Calculations on V2MoSe8 (vanadium molybdenum selenide) (#35) with DFT (PBEsol) yield a theoretical band gap of 0.00 eV.

With DFT (PBEsol), we obtain for CdAu2SiS3Te (#8) (remark: doubtful: the gap is so narrow that the bands may be crossed or inverted) a theoretical band gap of 0.11 eV.

Calculations on alpha-AlH3 (at 15 gigapascals) with vdW-DF-C09 yield a theoretical band gap of 2.68 eV. In experiments on AlH3 (R-3c) at ambient pressure, the optical gap is 3.72 eV (powder, UV-vis diffuse reflectance absorption edge).

With hybrid DFT (HSE06), we obtain for B2 CoFe (Pm-3m) (+0.8% uniaxial strain along [001]) a theoretical band gap of 0.00 eV. In the lab, unstrained CoFe (phase not stated) shows a band gap of 0 eV (metallic, no gap).

With DFT (r2SCAN), we obtain for CaSrBa2Li4P4 (#12) (uniaxial strain ε = +0.75% along [100]) a theoretical band gap of 1.28 eV.

Calculations on Zn2BiI (zinc bismuth iodide) (#123) with WC yield a theoretical band gap of 0.00 eV.

Calculations on Ba3Ag2P4 (C2/m) with hybrid DFT (HSE06) yield a theoretical band gap of 0.00 eV.

With hybrid DFT (HSE06), we obtain for rutile SnO2 (P42/mnm) (-1.5% biaxial strain in the (100) plane) a theoretical band gap of 3.12 eV. Experimentally, unstrained SnO2 (P42/mnm) has a band gap of 3.5 eV (approximate).